## InAl4P5 [Imm2]
evGW@r2SCAN results
calculated lowest direct bandgap: 2.256 eV

## Sr2ScNbO6 [C2/m], +1.2% shear strain between [001] and [010]
MACE-MPA-0 (machine-learned potential) results
energy difference ΔE with respect to the unstrained lattice: 0.340 meV atom⁻¹
shear stress: 0.662 GPa

## trigonal BaZnO<sub>2</sub> [P3<sub>1</sub>21]
BEEF-vdW results
atomic volume: 17.6 A^3/atom
expt.: volume = 16.84 Å³/atom (diffraction)

## rhombohedral Hf<sub>2</sub>RuAl<sub>3</sub> [R-3m]
DFT (PBEsol) results
bulk modulus B: 153 GPa

## hexagonal NbAl [P6<sub>3</sub>/mmc]
HSE06 hybrid DFT results
atomic volume: 17.2 A^3/atom

## tetragonal MoSn<sub>2</sub> [I4/mcm]
DFT (PBEsol) results
bulk modulus B: 131 GPa

## B5N4P [Imm2]
HISS+SOC results
calculated energy gap: 1.93 eV

## hexagonal NbAs [P-6m2]
vdW-DF-cx results
atomic volume: 17.5 A^3/atom
expt.: NbAs (I41md): volume = 17.39 Å³/atom (diffraction)

## tetragonal AuGeP<sub>2</sub> [I-42d]
r2SCAN meta-GGA results
intrinsic resistivity at 300 K: 49.9 μΩ·cm

## Ti3NbAl4 [C2/m]
DFT (PBEsol) results
density of states within about 0.2 eV of the Fermi energy: 0.746 states/eV per atom
Voigt–Reuss–Hill shear modulus: 73.28 GPa
Young's modulus E in the Hill approximation: 185.0 GPa
ν<sub>H</sub>: 0.262
aggregate compressional wave velocity V<sub>P</sub>: 7.110 km/s
speed of sound (shear waves, polycrystal): 4.037 km/s

## tetragonal Zn<sub>2</sub>Cu [P4/nmm], under biaxial strain of -1.2% in the (001) plane
PET-OMat-S (machine-learned potential) results
atomic volume: 13.7 A^3/atom

## orthorhombic La<sub>2</sub>PdSi<sub>3</sub> [Pmm2]
r2SCAN meta-GGA results
lowest zone-center optical phonon frequency (negative if imaginary): 87.00 cm^-1

## triclinic Sn<sub>3</sub>Pb<sub>5</sub>O<sub>12</sub> [P1], under biaxial strain of +0.5% in the (001) plane
r2SCAN meta-GGA results
remark: doubtful
mean high-frequency relative permittivity: 6.291
long-wavelength index of refraction (isotropic average): 2.508

## monoclinic SrLa<sub>2</sub>F<sub>8</sub> [C2/m]
r2SCAN meta-GGA results
highest Γ-point phonon frequency of the simulation cell: 420.6 cm^-1

## rhombohedral V<sub>3</sub>MoO<sub>6</sub> [R3]
HSE06 hybrid DFT results
remark: doubtful
maximum atom-resolved spin moment: 2.193 μB

## orthorhombic Y<sub>2</sub>AuAg [Amm2]
SOGGA results
ΔH<sub>f</sub>: -0.58 eV/atom

## orthorhombic Al<sub>4</sub>P<sub>3</sub>Sb [Amm2], -3.6% [100] uniaxial strain, lateral dimensions fixed
HSE06 hybrid DFT results
calculated lowest direct bandgap: 0.701 eV

## β-cristobalite SiO<sub>2</sub> [I-42d], +1% strain applied along the [110] axis
r2SCAN meta-GGA results
atomic volume: 15.2 A^3/atom
expt.: unstrained SiO2 (P3121): volume = 12.56 Å³/atom (diffraction)

## cubic MnFePdGa [F-43m]
TM results
total magnetic moment per atom: 1.03 μB/atom

## monoclinic YInGaAlSb<sub>4</sub> [Pm]
DD-r2SCANH results
calculated lowest direct bandgap: 0.979 eV

## tetragonal CaLuZn [I4mm]
r2SCAN meta-GGA results
density of states within about 0.2 eV of the Fermi energy: 0.706 states/eV per atom
average electron speed at the Fermi level: 3.792 10⁵ m/s
polarization-averaged intraband plasma energy: 3.478 eV
bare in-plane plasma frequency ω<sub>p</sub>,ab: 3.476 eV
ω<sub>p</sub> ∥ c: 3.482 eV
directionally averaged resistivity–mean free path product: 18.14 10⁻¹⁶ Ω m²

## tetragonal CrAu<sub>8</sub> [I4/mmm]
r2SCAN meta-GGA results
density of states within about 0.2 eV of the Fermi energy: 0.305 states/eV per atom
spin polarization around the Fermi energy: -9.32 %
maximum atom-resolved spin moment: 3.982 μB

## tetragonal Sr<sub>2</sub>Mo<sub>4</sub>Si<sub>3</sub>GeC<sub>2</sub> [I4mm]
DFT (PBEsol) results
ΔH<sub>f</sub>: -0.33 eV/atom

## zinc-blende CdTe, +3% [001]/[110] shear strain
PET-OMat-S (machine-learned potential) results
energy difference ΔE with respect to the unstrained lattice: 1.835 meV atom⁻¹
shear stress: 0.556 GPa

## Pd3Zn2Al [Cmmm]
DFT (PBEsol) results
ΔH<sub>f</sub>: -0.68 eV/atom

## orthorhombic Ag<sub>2</sub>GeTe<sub>3</sub> [Cmc2<sub>1</sub>]
MACE-MPA-0 (machine-learned potential) results
Voigt–Reuss–Hill shear modulus: 9.13 GPa
Young's modulus E in the Hill approximation: 25.09 GPa
highest Γ-point phonon frequency of the simulation cell: 193.4 cm^-1
ν<sub>H</sub>: 0.375
aggregate compressional wave velocity V<sub>P</sub>: 2.820 km/s
speed of sound (shear waves, polycrystal): 1.263 km/s

## ScIn4N5 [I4/m]
DFT (PBEsol) results
effective mass of electrons: 0.13 m_0

## tetragonal K<sub>2</sub>InGaS<sub>4</sub> [I-4]
DFT (PBEsol) results
lowest zone-center optical phonon frequency (negative if imaginary): 56.50 cm^-1
mean high-frequency relative permittivity: 4.678
long-wavelength index of refraction (isotropic average): 2.163
birefringence Δn (n<sub>e</sub> − n<sub>o</sub>): -0.081

## monoclinic Ca<sub>4</sub>MgZnP<sub>2</sub>As<sub>2</sub> [Cm]
r2SCAN meta-GGA results
mean high-frequency relative permittivity: 8.095
long-wavelength index of refraction (isotropic average): 2.845

## NbMnFeSn [F-43m]
SCAN results
reciprocal of the direction-averaged inverse hole effective mass: 0.561 m_0

## RhCuTe4 [P2/m]
r2SCAN meta-GGA results
unit-cell edge length a: 5.409 angstrom
lattice constant b: 3.970 angstrom
cell length c: 7.194 angstrom
D<sub>calc</sub>: 7.276 g cm⁻³
mean NN distance: 2.622 angstrom
average distance between Rh and its 6 nearest neighbours: 2.664 angstrom

## CuAgGaAlO4 [I-4]
vdW-DF results
density of states within about 0.4 eV of the Fermi energy: 0.611 states/eV per atom